Compound	Space group	System	Theory	Remark	Result	expt.
trigonal Ge2Sb2Te5	-	-1% strain applied along the [11-20] axis	rev-vdW-DF2	-	energy relative to the unstrained cell 0.616 meV/atom; uniaxial stress, positive in tension -0.653 GPa	-
ZrVS4	#187	+1% biaxial strain parallel to (0001), zero out-of-plane strain	r²SCAN	-	net moment 0.17 μB per atom	-
hcp Hf	P63/mmc	-	PBEsol	-	lowest optical phonon at the zone centre (negative if imaginary) 79.24 cm⁻¹	-
B2AsSb	#160	-1% strain applied along the [0001] axis	PBEsol	-	volume 15.6 Å³ per atom	-
RuCoAl2	#4	-	LDA	-	volume 12.5 Å³ per atom	-
In4N3As	#38	+2% biaxial strain parallel to (010), zero out-of-plane strain	PBE	-	density of states within about 0.2 eV of the Fermi level 0.128 states/eV per atom; energy relative to the unstrained cell 8.736 meV/atom; mean in-plane stress, positive in tension 3.666 GPa	-
alpha-Zr	-	-	PBEsol	-	volume 22.5 Å³ per atom	volume = 23.28 Å³/atom (diffraction)
HfTiGe2	#51	+3% biaxial strain parallel to (001), zero out-of-plane strain	PBE	-	density of states within about 0.2 eV of the Fermi level 0.518 states/eV per atom	-
PbSi2C2Sn	#44	-	PBE	-	calculated band gap 0.00 eV	-
V4GaS8	F-43m	+2.4% uniaxial strain along [001]	PBEsol	-	net moment 0.38 μB per atom	unstrained V4GaS8 (F-43m): saturation moment per atom = 0.062 μB
TiGeO4	#65	+2% equibiaxial strain in (100)	PET-MAD-S 1.6 (machine-learned potential)	-	energy relative to the unstrained cell 13.54 meV/atom; mean in-plane stress, positive in tension 10.61 GPa	-
Cd2B2O5	#2	+1% equibiaxial strain in (010)	PBE+D3	-	mean electron mass 0.44 electron masses	-
Sn2HfZrO6	#99	-	PBE	-	hole mass (harmonic mean over directions) 0.527 m_e	-
MgZn2Se3	#156	-	SevenNet-l3i5 (machine-learned potential)	-	energy of formation -0.88 eV per atom	-
NiZnO2	#8	-	rigid-ion Morse (force field)	not the ground state	bulk modulus 148 GPa	-
AuGaTe2	#166	-	PBEsol	-	lowest optical phonon at the zone centre (negative if imaginary) 60.97 cm⁻¹	-
NiV2S4	#12	under +3.38% shear between [100] and [010]	PET-OMat-S (machine-learned potential)	-	energy relative to the unstrained cell 2.135 meV/atom; shear stress 1.342 GPa	-
half-Heusler ZrCoBi	-	+1.5% strain applied along the [110] axis	PET-OMAD-S (machine-learned potential)	-	lowest optical phonon at the zone centre (negative if imaginary) 173.6 cm⁻¹	-
Ca2ScNbO6	#123	-	rSCAN	-	energy of formation -3.23 eV per atom	-
Ga2InB3As6	#156	-	rev-vdW-DF2	-	density of states within about 0.4 eV of the Fermi level 0.395 states/eV per atom	-
ReSSe	#2	+2% equibiaxial strain in (001)	PBE+D3(BJ)	-	calculated smallest direct gap 0.977 eV	unstrained ReSSe (alloy, P-1): optical gap = 1.39 eV (exciton peak in optical absorption)
Nb3Tl	#223	-	PBEsol	-	volume 18.4 Å³ per atom	volume = 18.58 Å³/atom (diffraction)
Ta2WCN2	Pm	-	PET-OMat-S (machine-learned potential)	-	energy of formation -0.62 eV per atom	-
BP	#42	-	PBE+D3(BJ)	-	volume 15.9 Å³ per atom	BP (F-43m): volume = 11.68 Å³/atom (diffraction)